Simulation summary

formula & symmetry & system & experimental value & method & remark & result \\
\hline
trigonal NbWMo intermetallic & P3m1 & -1% biaxial strain in the (0001) plane & - & PET-OMat-S (machine-learned potential) & - & cell volume per atom 16.5 Å3/atom \\
WC-type niobium nitride & - & at 2.5 GPa & - & PET-OMAD-S (machine-learned potential) & - & lowest q = 0 optical phonon frequency ν_opt (minus sign if imaginary) 513.6 cm^-1 \\
monoclinic Pt₅Ni₃Ge₂Si₆ & Pm & - & - & r2SCAN meta-GGA & - & density of states within about 0.4 eV of the Fermi energy 0.281 states/eV per atom \\
monoclinic barium lanthanum niobium oxide (Ba₂LaNbO₆) & C2/m & -1.5% uniaxial strain along [001] & unstrained Ba2LaNbO6 (C2/m): volume 15.61 Å³/atom (300 K, diffraction) & PET-OMAD-S (machine-learned potential) & - & cell volume per atom 16.0 Å3/atom \\
tetragonal lanthanum manganese silicide (LaMnSi) & P4/nmm & no spin & - & r2SCAN meta-GGA & - & calculated band-gap energy 0.00 eV \\
VHfS₂Se₂ & - & 2D slab, +1% biaxial strain in its plane & - & GGA-PBE & doubtful & net spin moment 0.18 Bohr magnetons per atom \\
hexagonal Ga₂SeS & P6₃mc & - & - & PBE+D3(BJ) & - & lowest q = 0 optical phonon frequency ν_opt (minus sign if imaginary) 20.15 cm^-1 \\
orthorhombic Pb₂SnS₂Se & Imm2 & - & - & DFT-LDA & - & cell volume per atom 24.9 Å3/atom \\
2H-lead iodide & - & +3% biaxial strain in the (0001) plane & PbI2 (P-3m1): highest zone-centre phonon 93.97 cm⁻¹ (film, Raman spectroscopy) & r2SCAN+rVV10 & without LO-TO splitting & highest Γ-point phonon frequency 105 cm^-1 \\
orthorhombic HZO & Pmmn & - & - & GW (G0W0 from PBEsol) & - & calculated smallest valence-to-conduction band gap at the same k-point 5.980 eV \\
strontiofluorite (strontium fluoride) & - & - & - & SCAN & - & electron effective mass m* 0.52 m_e \\
orthorhombic niobium vanadium nitride (NbVN₂) & Pmm2 & -1.5% uniaxial strain along [100] & - & MACE-MPA-0 (machine-learned potential) & - & cell volume per atom 9.8 Å3/atom \\
trigonal lanthanum neodymium oxide (LaNdO₃) & P3m1 & -1.6% biaxial strain in the (0001) plane & - & DFT-LDA & - & highest spin moment of any atom 2.798 μ_B; E(ε) − E(0) 6.563 meV atom⁻¹; ⟨σ_∥⟩ (tension positive) -4.382 GPa \\
rhombohedral tin silicide (Sn₂Si₅) & R3m & - & - & PET-OMAD-S (machine-learned potential) & without LO-TO splitting & highest Γ-point phonon frequency 465 cm^-1 \\
monoclinic Ru₂Co₄NiPt intermetallic & P2/m & +1.5% biaxial strain in the (010) plane & - & GGA-PBE & - & density of states within about 0.2 eV of the Fermi energy 1.455 states/eV per atom; spin polarization near the Fermi level -25.56 %; highest spin moment of any atom 1.863 μ_B; E(ε) − E(0) 5.896 meV atom⁻¹; ⟨σ_∥⟩ (tension positive) 5.307 GPa \\
perovskite SrTaNO₂ & - & -1.2% biaxial strain in the (001) plane & - & GGA-PBEsol & - & cell volume per atom 12.6 Å3/atom \\
MnCo3Fe8O16 & P-4m2 & - & - & PBE+U & - & cell volume per atom 11.1 Å3/atom \\
orthorhombic GeSiO₄ & Cmmm & at 6 GPa & - & GGA-PBEsol & without LO-TO splitting & highest Γ-point phonon frequency 900 cm^-1 \\
tetragonal hafnium germanate & P-4m2 & - & HfGeO4 (I41/a): volume 10.34 Å³/atom (diffraction) & SevenNet-l3i5 (machine-learned potential) & - & cell volume per atom 10.8 Å3/atom \\
Cr2Au & I4/mmm & on the lattice of Cr2Tl & - & optB88-vdW & - & density of states within about 0.2 eV of the Fermi energy 1.340 states/eV per atom; average electron speed at the Fermi level 2.588 10⁵ m/s \\
cubic perovskite rubidium zinc fluoride & - & +2.25% shear strain between [110] and [001] & - & BLYP & - & E(ε) − E(0) 0.873 meV atom⁻¹; τ 0.828 GPa \\
monoclinic TiSi₂O₆ & C2 & at 2.5 GPa & - & GGA-PBE & - & lattice parameter a 9.215 Å; length of lattice vector b 4.857 Å; lattice parameter c 5.585 Å; ρ 2.658 g/cc; average nearest-neighbor distance 1.649 Å; minimum first-shell distance around O 1.626 Å \\
hexagonal lutetium lanthanum ruthenium silicide (LuLaRu₆Si₄) & P6/mmm & at 4.5 GPa & - & GGA-PBE & - & cell volume per atom 16.1 Å3/atom \\
cubic perovskite strontium titanate & - & - & volume 11.91 Å³/atom (diffraction) & DFT-LDA & - & cell volume per atom 11.5 Å3/atom \\
Nb3S5Se & - & sheet & - & PW91 & doubtful: it includes the strain energy of another functional's geometry & ΔE_f -1.04 eV per atom \\
InGaTe2 & - & sheet & - & GGA-PBEsol & doubtful & electron affinity χ 3.97 eV \\
orthorhombic cesium rubidium chloride (Cs₃RbCl₄) & Cmmm & Cmmm order with 33% unlike pairs & - & HSE06@PBE & - & calculated band-gap energy 6.21 eV \\
TiMo2SnTe8 & C2/m & - & - & SevenNet-0 (machine-learned potential) & without LO-TO splitting & highest Γ-point phonon frequency 183 cm^-1 \\
rhombohedral zirconium niobium carbide (ZrNb₃C₄) & R-3m & - & - & GGA-PBEsol & - & ΔE_f -0.72 eV per atom \\
rhombohedral lithium manganese tantalum oxide (Li₂MnTa₃O₈) & R3m & +1% uniaxial strain along [0001] & - & SevenNet-l3i5 (machine-learned potential) & - & cell volume per atom 12.0 Å3/atom \\
monoclinic Ge₃Hf₃N₈ & Pm & - & - & TPSS & - & electron effective mass m* 0.30 m_e \\
CrNbO4 & I-4m2 & +1% biaxial strain in the (001) plane & - & revTPSS & - & density of states within about 0.2 eV of the Fermi energy 0.056 states/eV per atom; spin polarization near the Fermi level 72.48 %; highest spin moment of any atom 2.791 μ_B \\